Calculated properties

rock-salt scandium(III) nitride (Fm$\bar{3}$m, No. 225), +1.5% [111] uniaxial strain by DFT-r2SCAN -> volume 11.5 Å³/atom [measured: unstrained ScN (Fm-3m): volume 10.94 Å³/atom (diffraction)]